DFT results

crystal	symmetry	system	method	remark	result	lab value
ordered Sn0.4Ge0.3Si0.3	Imm2	-	MACE-MPA-0 (machine-learned potential)	-	heat of formation 0.1 eV/atom	-
ordered Cd0.2Zn0.8S	R3m	-	hybrid DFT (HSE06)	-	computed minimum vertical band gap 2.699 eV	Cd0.2Zn0.8S (alloy, F-43m): band gap = 3.25 eV (film, 190 nm, optical absorption)
Cs2SrMg2S4	C2/m	-1.6% biaxial strain in the (001) plane	MACE-MPA-0+D3(BJ) (machine-learned potential)	-	lowest zone-centre optic mode frequency (negative when imaginary) 41.54 cm⁻¹	-
InTiGa2	P4/mmm	-	PET-MAD-S 1.6 (machine-learned potential)	-	VRH shear modulus G 29.09 GPa; E_VRH 78.20 GPa; C11 130.0 GPa; C12 67.80 GPa; C13 58.63 GPa; C33 123.8 GPa	-
ZrHgSe2	R3m	-	DFT-PBEsol	-	heat of formation -1.0 eV/atom	-
IrPtGe4	P4/mmm	-	MACE-MPA-0 (machine-learned potential)	-	lowest zone-centre optic mode frequency (negative when imaginary) 75.62 cm⁻¹	-
InGaSSe2	Cc	-	optB88-vdW	doubtful: it includes the strain energy of another functional's geometry	heat of formation -0.5 eV/atom	-
Sr4SbBiO	I4mm	-	r2SCAN+D3(BJ)	doubtful: it includes the strain energy of another functional's geometry	heat of formation -1.8 eV/atom	-